Simulation summary

| formula | space group | system | method | remark | result | lab value |
|---|---|---|---|---|---|---|
| TiTaAlC | P-6m2 | V substituting for Ti, 1 in 8 | PBEsol | - | electronic density of states near the Fermi level (within about 0.4 eV) 0.355 states/eV per atom | - |
| In7PAsSb5 | P1 | Se substituting for Sb (site 4 of 5), 1 in 10 | SevenNet-0 (machine-learned potential) | - | energy of substitution -0.79 eV | - |
| Y4In2O | P21/m | C substituting for O, 1 in 4 | LDA | doubtful: it includes the strain energy of another functional's geometry | energy of substitution 6.88 eV | - |
| Al4AsPSb2 | P3m1 | In dopant on an Al site (next to 1 As and 3 Sb), 1 in 36 | SevenNet-l3i5 (machine-learned potential) | - | energy of substitution 0.50 eV | - |
| TiCu3O4 | Cm | (010) surface, 7.3 Å film | r2SCAN | - | surface energy per unit area 0.67 J/m2 | - |
| ScPt5Zn4 | P4/mmm | - | HSE06 | doubtful: it includes the strain energy of another functional's geometry | ΔE_f -0.85 eV per atom | - |
| zinc telluride | F-43m | vanadium dopant on a Zn site, 25% V | SOGGA11 | - | net spin magnetisation per cell 3 μB; maximum local spin moment 2.442 μB | - |
| Co6FeMn5 | Cmmm | - | r2SCAN | - | electronic density of states near the Fermi level (within about 0.4 eV) 0.731 states/eV per atom; spin polarisation near the Fermi level 58.99 %; maximum local spin moment 3.118 μB | - |
| AuIn6Sr2 | P-3 | neutral missing In atom, 27-atom cell | rMS-RPBEl | - | electronic density of states near the Fermi level (within about 0.4 eV) 0.464 states/eV per atom | - |
| Al4Co5Fe | - | thin (110)-oriented layer, about 8 Å thick, with Sn for the outermost Al | LDA | - | electronic density of states near the Fermi level (within about 0.2 eV) 0.573 states/eV per atom; spin polarisation near the Fermi level -9.98 %; maximum local spin moment 2.571 μB | - |
| AuIr2Zn3(110) | P4/mmm | 4.4 Å film | HSE06 | - | work function φ 4.63 eV | - |
| Co2NbRh | P4/mmm | - | r²SCAN+rVV10 | doubtful: the cells may differ in a second way, such as a distortion that only some of them made, so their differences needn't come from the stated change | electronic density of states near the Fermi level (within about 0.4 eV) 0.767 states/eV per atom | - |
| At3CsK2(10-10) | P-3m1 | 13.5 Å film | LDA | - | electron affinity χ 2.64 eV | - |
| NbRh2Zn | I4/mmm | (100) surface, 8.1 Å film | HISS | - | theoretical VBM–CBM gap 0.00 eV | - |
| Al3P2As | P-4m2 | neutral Al-on-As antisite, 48-atom cell, from the pure elements | PBEsol | - | E_form 3.50 eV | - |
| Ir7Ni | Fm-3m | Zn dopant on a Ni site, 1 in 4 | PBEsol | - | electronic density of states near the Fermi level (within about 0.4 eV) 1.074 states/eV per atom; spin polarisation near the Fermi level -5.54 %; net spin magnetisation per cell 6.292 μB; maximum local spin moment 0.902 μB | - |
| Pb2O3 | - | (001) film, about 9 Å thick, with Sn for the outermost Pb | HISS | - | theoretical VBM–CBM gap 1.89 eV | - |
| zirconium(IV) molybdate | C2/c | - | HSE06 | - | volumetric mass density 4.737 g/cm³; mean nearest-neighbour distance 1.819 Å; lattice constant a 11.38 Å; cell length b 8.012 Å; c 7.480 Å; lattice angle β of the conventional cell 122.3 ° | density 4.771 g/cm³ (monoclinic, powder, X-ray density, X-ray diffraction), a = 11.433, b = 7.935, c = 7.46 Å (single crystal, single-crystal diffraction, on the paper's own axes) |
| Ga2B3P5 | Cm | - | HSE06 | - | theoretical VBM–CBM gap 1.30 eV | - |
| Ni3Se4Te2(010) | C2/m | 5.5 Å film | r²SCAN+rVV10 | - | theoretical VBM–CBM gap 0.00 eV | - |
| AlRbSe2 | C2/c | - | PBEsol | - | bulk modulus B_0 15 GPa | - |
| ZrIr2Pd | P4/mmm | neutral Pd vacancy, 32-atom cell, from the pure elements | HSE06 | doubtful: it includes the strain energy of another functional's geometry | E_form 3.15 eV | - |
| Ir2VW | P4/mmm | neutral interstitial He, 32-atom cell, from the pure elements | PET-OMAD-S (machine-learned potential) | - | E_form 5.10 eV | - |
| manganese monoselenide(11-20) | P63/mmc | 5.6 Å film | PBEsol | not the ground state | work function φ 4.60 eV | - |